First-principles data

Formula	Space group	Case	Method	Remark	Result	lab value
SnSr3N3	R-3	-	r2SCAN	-	calculated least direct gap 1.04 eV	-
FeTi2P3O12	R-3c	-	r2SCAN+U	-	calculated band gap 0.3 eV	-
SnLiP	R-3m	-	r2SCAN	-	shear modulus 33 GPa; Young's modulus 79 GPa	-
Hf4GaN2	Cmcm	-	r2SCAN	-	shear modulus 104 GPa; Young's modulus 266 GPa	-
Sn3Ga2Sm3	Cmcm	(111) surface	r2SCAN	-	work function 4.1 eV	-
IrMnZr	Imma	(121) surface	r2SCAN	-	surface energy 2.2 J/m²	-
NiGa2O4	Imma	-	r2SCAN+U	without scattering by spins	lattice thermal conductivity along a at 300 K by the Boltzmann equation in r2SCAN+U 35.70 W/(m K); lattice thermal conductivity along b at 300 K by the Boltzmann equation in r2SCAN+U 35.34 W/(m K); lattice thermal conductivity along c at 300 K by the Boltzmann equation in r2SCAN+U 36.74 W/(m K); lattice thermal conductivity in its best direction at 300 K by the Boltzmann equation in r2SCAN+U 36.74 W/(m K); mean lattice thermal conductivity with one isotope of each element at 300 K by the Boltzmann equation in r2SCAN+U 36.50 W/(m K)	NiGa2O4 (alloy, Fd-3m): thermal conductivity 4 W/(m K) (film, 40 nm, 295 K, time-domain thermoreflectance), thermal conductivity 9 W/(m K) (film, 50 nm, 295 K, time-domain thermoreflectance)
SnCaF4	P4/mmm	-	r2SCAN	-	shear modulus 31 GPa; Young's modulus 83 GPa	-
Zr3InN	Pm-3m	-	r2SCAN	-	magnetic moment 0.0 μB per atom	-
Mn3MoB4	Pm	-	Meep, on r2SCAN	-	wire-grid extinction ratio at 365 nm 31.2 dB; wire-grid transmittance at 365 nm 65 %	-
ordered Hf0.5Ti0.5Ge2	Amm2	-	the Boltzmann equation for a metal (r2SCAN, scaled by Ziman's formula, with PBEsol's spin-orbit correction)	-	phonon-limited resistivity at 77 K by Ziman's formula in r2SCAN, with any correction for spin-orbit coupling 4.95 μΩ cm	-
VTl2F4	I4/mmm	-	r2SCAN	-	volume 17 Å³ per atom	-
GaAl2N3	Cmc21	temperature: 300, mass of: Al, mass: 69.7	Boltzmann equation in r2SCAN, with Al's mass set to 69.7	-	share of the lattice thermal conductivity that is tunnelling between modes at 300 K by the Boltzmann equation in r2SCAN, with one element's mass changed 0.14 %; share of the heat-carrying phonons' scattering that is by four-phonon collisions at 300 K by the Boltzmann equation in r2SCAN, with one element's mass changed 5.1 %; free path beyond which half of the heat is carried at 300 K by the Boltzmann equation in r2SCAN, with one element's mass changed 380.8 nm; lattice thermal conductivity along a at 300 K by the Boltzmann equation in r2SCAN, with one element's mass changed 208.49 W/(m K); lattice thermal conductivity along b at 300 K by the Boltzmann equation in r2SCAN, with one element's mass changed 225.99 W/(m K); lattice thermal conductivity along c at 300 K by the Boltzmann equation in r2SCAN, with one element's mass changed 229.52 W/(m K)	-
NbBO4	I41/amd	-	HSE06	-	calculated band gap 4.3 eV	-
Zn4Cu4Sr3	Immm	-	anisotropic Eliashberg theory in r2SCAN	-	superconducting temperature by anisotropic Eliashberg theory in r2SCAN 0.4 K	-
W3Sb2O12	P21/c	-	HSE06	-	static dielectric constant 15	-
Ta2Ca4O9	P-3c1	-	Boltzmann equation in r2SCAN	-	share of the lattice thermal conductivity that is tunnelling between modes at 300 K by the Boltzmann equation in r2SCAN 10.31 %; ratio of the best direction's lattice thermal conductivity to the worst's at 300 K by the Boltzmann equation in r2SCAN 1.07; lattice thermal conductivity in its worst direction at 300 K by the Boltzmann equation in r2SCAN 4.74 W/(m K); mean width of the phonons, as a share of their frequency, at 300 K by the Boltzmann equation in r2SCAN 2.04 %; mean lattice thermal conductivity in r2SCAN at 300 K 4.86 W/(m K)	-
PbBe2SiP4	I-4	-	r2SCAN	-	lattice thermal conductivity along a at 300 K by the Boltzmann equation in r2SCAN 30.25 W/(m K); lattice thermal conductivity along b at 300 K by the Boltzmann equation in r2SCAN 30.25 W/(m K); lattice thermal conductivity along c at 300 K by the Boltzmann equation in r2SCAN 24.41 W/(m K); free path beyond which half of the heat is carried at 300 K by the Boltzmann equation in r2SCAN 544.8 nm; mean lattice thermal conductivity with one isotope of each element at 300 K by the Boltzmann equation in r2SCAN 28.56 W/(m K); share of the heat-carrying phonons' scattering that is by four-phonon collisions at 300 K by the Boltzmann equation in r2SCAN 5.4 %	-
Ba2HfO4	I4/mmm	-	HSE06	-	lattice thermal conductivity along a at 300 K by the Boltzmann equation in HSE06 4.13 W/(m K); lattice thermal conductivity along b at 300 K by the Boltzmann equation in HSE06 4.13 W/(m K); lattice thermal conductivity along c at 300 K by the Boltzmann equation in HSE06 3.05 W/(m K); free path beyond which half of the heat is carried at 300 K by the Boltzmann equation in HSE06 17.2 nm; mean lattice thermal conductivity with one isotope of each element at 300 K by the Boltzmann equation in HSE06 3.77 W/(m K); share of the heat-carrying phonons' scattering that is by four-phonon collisions at 300 K by the Boltzmann equation in HSE06 19.3 %	-
B11 CuTi	-	-	r2SCAN	-	phonon-limited resistivity at 300 K along the best direction in r2SCAN 16.36 μΩ cm	-
Al4BaO7	C2/c	-	HSE06	-	calculated band gap 5.4 eV	-
Al3Y6O	Cmc21	-	r2SCAN	the magnetic order is undecided	magnetic moment 0.1 μB per atom	-
TaAl2	Pnma	-	r2SCAN	-	formation energy -0.3 eV per atom	-
In2GeSe	I-42d	-	G₀W₀@r2SCAN, before the exciton	-	calculated band gap by G0W0, before the exciton 0.39 eV	-